First-principles data

compound, space group, experimental value, method, remark, magnetic moment per atom [μB per atom]
GdNiO3, R-3c, "GdNiO3 (Pnma): saturation moment per atom 1.5 μB (powder, in a saturating field, 2 K, magnetization to 14 T)", r2SCAN, the magnetic order is undecided, 1.60
K2Be2TeS4, No. 12, -, r²SCAN+rVV10, -, 0.00
PbInSeBr, No. 160, -, r²SCAN+rVV10, -, 0.00
SrCa2Cu2N3, No. 139, -, r2SCAN, the magnetic order is undecided, 0.00
rock-salt strontium oxide, No. 225, -, HSE06, -, 0.00
K2NiF4-type strontium orthostannate, No. 139, -, HSE06, -, 0.00
LiGeS, No. 166, -, HSE06, -, 0.00
In2TaS2, R-3m, -, vdW-DF-cx, -, 0.00
Li3MgPdAu3, No. 166, -, r2SCAN, -, 0.00
BaPt(CN)4, No. 123, -, r²SCAN+rVV10, -, 0.00
KMgAs, No. 129, -, r2SCAN, -, 0.00
CoNbO4, I41md, -, r²SCAN+U, -, 0.00
LiSc2Os, No. 225, -, r2SCAN, -, 0.00
Li2NiSi, No. 194, -, PBEsol, -, 0.00
Ca2HfNF5, No. 44, -, r2SCAN, -, 0.00
BaTlGa, No. 186, -, r2SCAN, -, 0.00
GeSe2, Pna21, -, r²SCAN+D4, -, 0.00
NaLi2Br3, No. 9, -, r2SCAN, -, 0.00
BeVO2(PO4), No. 1, -, r2SCAN, -, 0.00
tetragonal sodium tantalate, No. 127, -, r2SCAN, -, 0.00
Mg4NiGeH4, P-42m, -, r²SCAN+rVV10, -, 0.00
Li2YbTl, Fm-3m, -, r2SCAN, the magnetic order is undecided, 0.06
TcOsB2, No. 187, -, r2SCAN, -, 0.00
Lu2Rh3Ge, No. 166, -, r2SCAN, -, 0.00
PbBi2Se4, No. 62, -, r²SCAN+rVV10, -, 0.00
LaInOI2, No. 129, -, rev-vdW-DF2, -, 0.00
OsIr3B, P3m1, -, r2SCAN, -, 0.00
GaGeSe, P-3m1, -, r²SCAN+rVV10, -, 0.00
MgZrSe2, P63/mmc, -, r2SCAN, -, 0.00
tetragonal platinum(II) oxide, -, -, r2SCAN, -, 0.00
Na2CdSe2, No. 36, -, r²SCAN+rVV10, -, 0.00
LiMg3Pt2, No. 224, -, r²SCAN+rVV10, -, 0.00